Simulation summary

compound; space group; case; theory; result; measured
cubic Ga4Mn; Im-3m; +2% biaxial strain in the (111) plane, other dimensions held; rMS-RPBEl; "density of states within about 0.4 eV of the Fermi energy 0.279 states/eV per atom; maximum site-projected spin moment 1.765 Bohr magnetons"; Ga4Mn (Im-3m): ordered moment = 0.8 μB (for Mn, at 1.5 K, by neutron powder diffraction, on a polycrystal)
monoclinic La3P2Se; C2/m; -; BEEF-vdW; density of states within about 0.4 eV of the Fermi energy 0.365 states/eV per atom; -
tetragonal Ga3Al3Co2Ti4; I4/mmm; -; DFT (LDA); "density of states within about 0.4 eV of the Fermi energy 0.786 states/eV per atom; spin polarization near the Fermi level -1.17 %; maximum site-projected spin moment 0.131 Bohr magnetons"; -
monoclinic BiNi2In4Ag2Sb3; C2; -; BEEF-vdW; density of states within about 0.4 eV of the Fermi energy 0.500 states/eV per atom; -